Computed values

According to PBEsol, Hf2ZnCaO6 (space group Imm2) (remark: without LO-TO splitting) has a top zone-centre optical mode of 792 cm⁻¹. At the PBEsol level, Zn3MgS4 (space group P-4m2) (remark: without LO-TO splitting) shows a top zone-centre optical mode of 399 cm⁻¹. At the r²SCAN+D3(BJ) level, CsRb2MgBr5 (space group Immm) (+0.75% biaxial strain in the (100) plane) (remark: without LO-TO splitting) shows a top zone-centre optical mode of 253 cm⁻¹. According to rVV10, germanium ditelluride (space group P-3m1) (cell parameters taken from SiTe2) (remark: without LO-TO splitting) has a top zone-centre optical mode of 97 cm⁻¹. At the PBEsol level, magnesium selenide (space group Pmmn) (remark: without LO-TO splitting) shows a top zone-centre optical mode of 333 cm⁻¹. According to PET-MAD-S 1.6 (machine-learned potential), ZrCaH6 (space group Fm-3m) (remark: without LO-TO splitting) has a top zone-centre optical mode of 1801 cm⁻¹. At the MACE-MPA-0 (machine-learned potential) level, Ru2MnTi (space group P4/mmm) (remark: without LO-TO splitting) shows a top zone-centre optical mode of 262 cm⁻¹. According to r2SCAN, In2O3 (space group C2/m) (-3% uniaxial strain along [100]) (remark: without LO-TO splitting) has a top zone-centre optical mode of 681 cm⁻¹. In experiments on unstrained In2O3 (cubic bixbyite, Ia-3), the highest zone-centre phonon is 636.2 cm⁻¹ (single crystal, 10 K, Raman spectroscopy). At the r2SCAN level, InAgI4 (space group I-4) (external pressure of 3 GPa) (remark: without LO-TO splitting) shows a top zone-centre optical mode of 188 cm⁻¹. According to PBEsol, Ac3O4Br (space group P4/mmm) (remark: without LO-TO splitting) has a top zone-centre optical mode of 494 cm⁻¹. According to HSE06, Zn3BeO4 (space group I-42m) (external pressure of 7.5 GPa) (remark: without LO-TO splitting) has a top zone-centre optical mode of 720 cm⁻¹. According to PBEsol, Cu3Pt (space group C2/m) (cell parameters taken from PtAu3) (remark: without LO-TO splitting) has a top zone-centre optical mode of 114 cm⁻¹.